First-principles data

## CrMoC2 (P-6m2, no. 187)
HSE results
lowest optical phonon at the zone centre (negative if imaginary): 280.5 cm⁻¹

## Mn2NiMoO6 (R3, no. 146), at 6 gigapascals
SOGGA11 results
net moment: 0.77 μB per atom

## AgAlSiO4 (I-4, no. 82)
GGA-PBEsol results
remark: doubtful
hole mass (harmonic mean over directions): 3.654 m_e

## Mg2PAs3 (Cmc21)
GAM results
elastic Debye temperature: 294.8 K

## BaAuP (I-4m2, no. 119)
AM05 results
volume: 25.0 Å³ per atom

## NpIr2 (Fd-3m, no. 227)
GGA-PBEsol results
lattice constant a: 7.450 Å
density: 19.96 g/cm³
mean distance to the nearest neighbour: 2.786 Å
measured: a = 7.509 Å

## Hf4BN3 (Pm-3m, no. 221)
LDA (VWN) results
density of states within about 0.2 eV of the Fermi level: 0.286 states/eV per atom

## CaSiN2 (P4/nmm, no. 129)
r2SCANh results
onset of strong absorption (10 per μm): 4.382 eV
reflectance at 589 nm: 15.11 %
refractive index at 589 nm: 2.269
extinction coefficient at 589 nm: 0.068
refractive index at 193 nm: 2.573
extinction coefficient at 193 nm: 0.686

## Ta2Se5 (Pmmn, no. 59), (001) in-plane biaxial strain of -1%
GLLB-SC results
calculated band gap: 1.36 eV

## CoPd5 (R32, no. 155)
TASK results
remark: doubtful: the run may have ended in a false, metastable or unconverged electronic or spin state
net moment: 0.65 μB per atom

## HgPb4Se5 (R-3m, no. 166)
MACE-MPA-0 (machine-learned potential) results
remark: without LO-TO splitting
top optical phonon: 162 cm⁻¹

## Cr3Ge (Fm-3m, no. 225), (111) in-plane biaxial strain of -1%
LDA results
net moment: 0.00 μB per atom